crystal	space group	system	functional	remark	result	experiment
Ta6V7	R-3m	(10-11) surface, 8.5 Å film	HSE06	doubtful: it includes the strain energy of another functional's geometry	γ_surf 2.94 J/m2	-
PtPdSn4	P4/mmm, no. 123	neutral Sn monovacancy (V_Sn), 24-site supercell	PBEsol	-	density of electronic states g(E) within roughly 0.4 eV on either side of the Fermi level 0.398 states/eV per atom	-
Ca3HfTi2Ir3Ga3	Imm2	-	r²SCAN	doubtful	conduction-band effective mass 0.97 mₑ	-
Pd5Cu2Sb	Fmmm, no. 69	-	LDA	-	density of electronic states g(E) within roughly 0.4 eV on either side of the Fermi level 0.537 states/eV per atom	-
V2CuAl	P4/mmm, no. 123	Ni substituting for Cu (Ni_Cu), site fraction 1/8	PBEsol	-	density of electronic states g(E) within roughly 0.4 eV on either side of the Fermi level 0.866 states/eV per atom	-
Ca2GeS4	Fddd, no. 70	-	r²SCAN	-	hole effective mass (harmonic mean over directions) 0.886 mₑ	-
LiInSi2O6 clinopyroxene	-	Sn substituting for In (Sn_In), site fraction 1/4	r²SCAN	-	substitution energy E_sub 2.16 eV	-
KScSe2(11-20) surface	R3m, no. 160	5.9 Å slab	r2SCAN+SOC	doubtful: it includes the strain energy of another functional's geometry	γ_surf 0.61 J/m2	-
D03 Cu3Al	-	-	PBEsol	-	density of electronic states g(E) within roughly 0.4 eV on either side of the Fermi level 0.273 states/eV per atom	-
Co2Pt2Cu(010) surface	Imm2, no. 44	5.4 Å slab	HISS	-	density of electronic states g(E) within roughly 0.2 eV on either side of the Fermi level 0.288 states/eV per atom; spin polarisation in the vicinity of the Fermi level -3.52 %; largest single-site spin moment (m_max) 2.396 Bohr magnetons	-
Ba3Ru2NiO9	P-3m1	Mn substituting for Ru, 1 in 4	HSE06	not the ground state	substitution energy E_sub -0.16 eV	-
TiTaSi	-	(100)-oriented film, film thickness ~11 Å, plane indexed on the ordered lattice	PBEsol	-	a 3.568 Å; unit-cell edge length b 7.189 Å; nearest-neighbor distance averaged over all atoms 2.578 Å; distance between the outermost atomic planes 9.364 Å	-
Na2CrF4	P21/c, no. 14	Br substituting for F (Br_F) (3-fold site), site fraction 1/16	N12	-	net μ_spin per cell 16 Bohr magnetons; largest single-site spin moment (m_max) 3.639 Bohr magnetons	-
KCuS	Pnma, no. 62	-	PBEsol	-	Voigt–Reuss–Hill shear modulus 5.23 GPa; VRH Young's modulus 14.37 GPa; Voigt-Reuss-Hill Poisson ratio ν_VRH 0.373; longitudinal acoustic velocity (polycrystalline average) 3.158 km/s; transverse sound velocity vt of the polycrystalline aggregate 1.420 km/s; Debye temperature from elastic wave velocities 155.7 K	-
BaYCuSe3	P21/m	(010) surface, 6.1 Å film	r²SCAN	-	IP 4.37 eV	-
Ca4YSe5(100) surface	I4/m, no. 87	9.2 Å slab	r²SCAN	-	work function Φ 2.22 eV	-
Mo3Rh5	Amm2	neutral Rh-on-Mo antisite (site 3 of 3), 32-atom cell	HSE06	-	density of electronic states g(E) within roughly 0.4 eV on either side of the Fermi level 0.581 states/eV per atom	-
AgAlS2	P3m1, no. 156	Zr substituting for Ag (Zr_Ag), site fraction 1/9	HISS	-	computed largest eigenvalue gap in the neighborhood of the Fermi level 1.844 eV; computed HOMO-LUMO gap 0.836 eV; net μ_spin per cell 3 Bohr magnetons; largest single-site spin moment (m_max) 1.150 Bohr magnetons	undoped AgAlS2 (I-42d): band gap = 3.13 eV (single crystal, room-temperature gap)
HfTi2V2N5(110) surface	I4/mmm, no. 139	4.2 Å slab	PBEsol	-	work function Φ 2.96 eV	-
BaAs2P	C2/m, no. 12	-	HSE06	-	cell volume per atom 26.9 Å³/atom	-
laitakarite (Bi4Se3)	-	Cd substituting for Bi (Cd_Bi) (3-fold site), site fraction 1/16	rVV10	-	substitution energy E_sub 0.80 eV	-
Ag2Cu	P-3m1, no. 164	Cd substituting for Ag (Cd_Ag) (site 1 of 3), site fraction 1/24	HSE06	-	substitution energy E_sub -0.28 eV	-
MgB7	Imma, no. 74	-	LMBJ	-	computed largest eigenvalue gap in the neighborhood of the Fermi level 1.802 eV; computed HOMO-LUMO gap 1.802 eV	band gap = 1.9 eV (single crystal, UV-vis spectroscopy)
RhPt2Al3	P4/mmm, no. 123	-	HSE06	-	computed bandgap energy 0.00 eV	-
Ga7P3As2Sb2	P1, no. 1	neutral Sb monovacancy (V_Sb) (site 2 of 2), 28-atom cell, μi = μi(pure element)	PBEsol	-	energy of formation 2.35 eV	-
Ta4Mo3(0001) surface	R-3m, no. 166	13.1 Å slab	HSE06	-	density of electronic states g(E) within roughly 0.2 eV on either side of the Fermi level 0.700 states/eV per atom	-
Ru2RhCo5	P3m1, no. 156	Ni substituting for Co (Ni_Co) (next to 12 Co), Ni doping level: 20%	v2-sregTM	-	density of electronic states g(E) within roughly 0.4 eV on either side of the Fermi level 1.098 states/eV per atom; spin polarisation in the vicinity of the Fermi level -18.56 %; net μ_spin per cell 7.042 Bohr magnetons; largest single-site spin moment (m_max) 1.876 Bohr magnetons	-
Ba2HfTe4	P21/m, no. 11	vanadium substituting for Hf, site fraction 1/4	MACE-MPA-0 (machine-learned potential)	-	substitution energy E_sub 1.41 eV	-
CoB2O4	C2/c	-	PBEsol	not the ground state	largest single-site spin moment (m_max) 2.563 Bohr magnetons	-
L10 AuCu	P4/mmm, no. 123	Pb substituting for Au (Pb_Au), site fraction 1/16	r²SCAN	-	a 2.950 Å; c-axis length 3.400 Å; ⟨d⟩ from the doped site to its 12 NNs 2.843 Å; relative change in volume per atom 1.688 %	-
Zr4Cu3AuIn4	P-43m, no. 215	-	r²SCAN	-	mixing energy relative to ZrAuIn and ZrCuIn in the F-43m structure 10.19 meV atom⁻¹	-
SiGe	R3	neutral Ge-on-Si antisite (next to 4 Ge), 32-atom cell	GAM	-	computed HOMO-LUMO gap 0.000 eV	-